DFT results

- alpha-Sn (Fd-3m): GFN1-xTB (tight binding) Hill shear modulus 16.70 GPa, Hill-averaged Young's modulus 45.77 GPa, stiffness matrix element C11 74.68 GPa, stiffness matrix element C12 50.80 GPa, stiffness matrix element C44 20.92 GPa, Voigt-Reuss-Hill Poisson ratio ν_VRH 0.370; vs experiment: C11 69 GPa (cubic, single crystal), C12 29 GPa (diamond), C44 36.2 GPa (gray tin); Sn (I41/amd): shear modulus 18 GPa (cast), Poisson's ratio 0.34 (polycrystal, rolled); Sn (body-centred tetragonal, I41/amd): Young's modulus 55 GPa
- Ga3PAs2 (P3m1): r2SCAN Hill shear modulus 49.86 GPa, Hill-averaged Young's modulus 123.6 GPa, stiffness matrix element C11 153.8 GPa, stiffness matrix element C12 46.32 GPa, stiffness matrix element C13 37.06 GPa
- CuGaCr₂Se₆ (R3): SevenNet-0 (machine-learned potential) (remark: doubtful: it relaxed to a cell whose proportions differ from the given one's by over 8%) Hill shear modulus 6.85 GPa, Hill-averaged Young's modulus 18.30 GPa, stiffness matrix element C11 72.87 GPa, stiffness matrix element C12 36.26 GPa, stiffness matrix element C13 6.85 GPa, stiffness matrix element C33 8.90 GPa
- CdHg₄ZnSe₆ (Cm): PET-OMat-S (machine-learned potential) Hill shear modulus 16.17 GPa, Hill-averaged Young's modulus 43.18 GPa, Voigt-Reuss-Hill Poisson ratio ν_VRH 0.335, polycrystalline longitudinal sound velocity 3.084 km/s, vt (polycrystal) 1.536 km/s, Debye temperature from elastic constants 166.3 K
- SrCaAsCl (Pmmm): PET-OMat-S (machine-learned potential) Hill shear modulus 24.30 GPa, Hill-averaged Young's modulus 59.44 GPa, Voigt-Reuss-Hill Poisson ratio ν_VRH 0.223, polycrystalline longitudinal sound velocity 4.471 km/s, vt (polycrystal) 2.670 km/s, Debye temperature from elastic constants 286.4 K
- Co₄HfZrSi₄ (C2/m): SevenNet-0 (machine-learned potential) Hill shear modulus 55.09 GPa, Hill-averaged Young's modulus 149.5 GPa
- Ta3Ti2V2C7 (R-3m): PET-MAD-S 1.6 (machine-learned potential) Hill shear modulus 160.1 GPa, Hill-averaged Young's modulus 391.3 GPa, stiffness matrix element C11 442.2 GPa, stiffness matrix element C12 116.7 GPa, stiffness matrix element C13 154.7 GPa, stiffness matrix element C33 376.2 GPa
- TiCrCN (R3m): PET-OMat-S (machine-learned potential) (remark: not the ground state) Hill shear modulus 105.2 GPa, Hill-averaged Young's modulus 271.7 GPa, stiffness matrix element C11 375.8 GPa, stiffness matrix element C12 147.6 GPa, stiffness matrix element C13 124.3 GPa, stiffness matrix element C33 405.7 GPa
- In₃GaSb₄ (Pmm2): MACE-MPA-0 (machine-learned potential) Hill shear modulus 19.38 GPa, Hill-averaged Young's modulus 50.52 GPa, Voigt-Reuss-Hill Poisson ratio ν_VRH 0.304, Vickers hardness predicted by an empirical model 2.926 GPa, polycrystalline longitudinal sound velocity 3.556 km/s, vt (polycrystal) 1.888 km/s
- HfZrSe4 (I-4m2): SevenNet-0+D3(BJ) (machine-learned potential) Hill shear modulus 23.51 GPa, Hill-averaged Young's modulus 59.00 GPa, stiffness matrix element C11 141.3 GPa, stiffness matrix element C12 28.33 GPa, stiffness matrix element C13 15.27 GPa, stiffness matrix element C33 36.60 GPa
- ZrGe2SiO8 (Pmmm): rigid-ion Morse (force field) Hill shear modulus 129.1 GPa, Hill-averaged Young's modulus 336.3 GPa
- EuGa₂S₂Se₂ (Pm): PET-OMat-S (machine-learned potential) Hill shear modulus 19.23 GPa, Hill-averaged Young's modulus 47.96 GPa
- YB₂ (P6/mmm), cell parameters taken from ScB₂: PET-OMAD-S (machine-learned potential) Hill shear modulus 192.1 GPa, Hill-averaged Young's modulus 466.5 GPa, stiffness matrix element C11 472.2 GPa, stiffness matrix element C12 100.7 GPa, stiffness matrix element C13 215.1 GPa, stiffness matrix element C33 457.2 GPa
- CoPtCu (P3m1): MACE-MPA-0 (machine-learned potential) Hill shear modulus 73.45 GPa, Hill-averaged Young's modulus 194.5 GPa, stiffness matrix element C11 319.2 GPa, stiffness matrix element C12 137.9 GPa, stiffness matrix element C13 109.8 GPa, stiffness matrix element C33 305.7 GPa
- Co₂PdNiGe₄ (Pm): PET-OMat-S (machine-learned potential) Hill shear modulus 53.77 GPa, Hill-averaged Young's modulus 142.8 GPa, Voigt-Reuss-Hill Poisson ratio ν_VRH 0.328, polycrystalline longitudinal sound velocity 5.006 km/s, vt (polycrystal) 2.531 km/s, Debye temperature from elastic constants 349.0 K
- ZrNiGeSi (Pmn2₁): PET-OMat-S (machine-learned potential) Hill shear modulus 32.82 GPa, Hill-averaged Young's modulus 88.84 GPa
- Cs₂Ag₂SiGeO₆ (C2): MACE-MPA-0+D3(BJ) (machine-learned potential) Hill shear modulus 19.89 GPa, Hill-averaged Young's modulus 51.35 GPa
- RuCoSi₂ (P2₁): MACE-MPA-0 (machine-learned potential) Hill shear modulus 119.6 GPa, Hill-averaged Young's modulus 303.2 GPa, Voigt-Reuss-Hill Poisson ratio ν_VRH 0.268, polycrystalline longitudinal sound velocity 7.120 km/s, vt (polycrystal) 4.010 km/s, Debye temperature from elastic constants 579.1 K
- Sn₂CSi₅ (Pm): PET-OMat-S (machine-learned potential) Hill shear modulus 42.80 GPa, Hill-averaged Young's modulus 108.7 GPa
- ZrCo₆Ge₃Si₃ (P6̄m2): MACE-MPA-0 (machine-learned potential) Hill shear modulus 100.1 GPa, Hill-averaged Young's modulus 255.6 GPa, stiffness matrix element C11 302.8 GPa, stiffness matrix element C12 117.9 GPa, stiffness matrix element C13 105.6 GPa, stiffness matrix element C33 477.9 GPa
- In₂AuGaP₄ (Pmm2): PET-MAD-S 1.6 (machine-learned potential) Hill shear modulus 22.35 GPa, Hill-averaged Young's modulus 60.98 GPa, Voigt-Reuss-Hill Poisson ratio ν_VRH 0.364, polycrystalline longitudinal sound velocity 4.330 km/s, vt (polycrystal) 2.002 km/s, Debye temperature from elastic constants 235.8 K
- TaC (P6₃/mmc): PET-MAD-S 1.6 (machine-learned potential) Hill shear modulus 107.7 GPa, Hill-averaged Young's modulus 281.4 GPa, energy difference ΔE vs. the rock salt (B1) structure 105.3 meV atom⁻¹; vs experiment: TaC (Fm-3m): shear modulus 221 GPa, Young's modulus 560 GPa
- Sr₂MnPtO₆ (P4/mmm): PET-OMat-S (machine-learned potential) Hill shear modulus 55.24 GPa, Hill-averaged Young's modulus 144.6 GPa, stiffness matrix element C11 202.6 GPa, stiffness matrix element C12 121.7 GPa, stiffness matrix element C13 94.51 GPa, stiffness matrix element C33 141.6 GPa
- Ba₂TiPbO₆ (Fm3̄m): MACE-MPA-0+D3(BJ) (machine-learned potential) Hill shear modulus 76.96 GPa, Hill-averaged Young's modulus 194.3 GPa, stiffness matrix element C11 241.5 GPa, stiffness matrix element C12 83.51 GPa, stiffness matrix element C44 75.64 GPa
- InTe (Pnnm): PBEsol (remark: doubtful) Hill shear modulus 16.46 GPa, Hill-averaged Young's modulus 42.04 GPa, Voigt-Reuss-Hill Poisson ratio ν_VRH 0.277, polycrystalline longitudinal sound velocity 2.820 km/s, vt (polycrystal) 1.566 km/s, Debye temperature from elastic constants 167.1 K; vs experiment: InTe (I4/mcm): Debye temperature 169 K (single crystal, calorimetric, T^3 term of the specific heat)
- Sn3SiC4 (P-43m): PET-OMat-S (machine-learned potential) Hill shear modulus 100.3 GPa, Hill-averaged Young's modulus 243.8 GPa, stiffness matrix element C11 235.7 GPa, stiffness matrix element C12 96.22 GPa, stiffness matrix element C44 128.0 GPa, Voigt-Reuss-Hill Poisson ratio ν_VRH 0.215
- Ga₂AlP₃ (Imm2): PBE Hill shear modulus 49.79 GPa, Hill-averaged Young's modulus 123.3 GPa
- TiNbCo₃Al₃ (R3̄m): MACE-MPA-0 (machine-learned potential) Hill shear modulus 62.79 GPa, Hill-averaged Young's modulus 163.9 GPa, stiffness matrix element C11 249.1 GPa, stiffness matrix element C12 90.55 GPa, stiffness matrix element C13 78.14 GPa, stiffness matrix element C33 267.9 GPa
- Ga₂AlSb₃ (Imm2): PBE Hill shear modulus 29.20 GPa, Hill-averaged Young's modulus 72.40 GPa
- Bi2FeAlO6 (C2/m): SevenNet-0 (machine-learned potential) Hill shear modulus 59.44 GPa, Hill-averaged Young's modulus 152.8 GPa, Voigt-Reuss-Hill Poisson ratio ν_VRH 0.285, polycrystalline longitudinal sound velocity 4.900 km/s, vt (polycrystal) 2.685 km/s, Debye temperature from elastic constants 389.1 K
- CoTi (Pm3̄m): PET-OMat-S (machine-learned potential) Hill shear modulus 62.05 GPa, Hill-averaged Young's modulus 163.1 GPa, stiffness matrix element C11 221.3 GPa, stiffness matrix element C12 108.4 GPa, stiffness matrix element C44 66.10 GPa, Voigt-Reuss-Hill Poisson ratio ν_VRH 0.314; vs experiment: shear modulus 54 GPa, Young's modulus 143 GPa, C11 203 GPa (rectangular parallelepiped resonance), C12 129 GPa (rectangular parallelepiped resonance), C44 68 GPa (rectangular parallelepiped resonance)
- CuCoNi (I4mm): EAM (force field) Hill shear modulus 70.77 GPa, Hill-averaged Young's modulus 184.6 GPa, stiffness matrix element C11 278.7 GPa, stiffness matrix element C12 64.72 GPa, stiffness matrix element C13 129.8 GPa, stiffness matrix element C33 207.5 GPa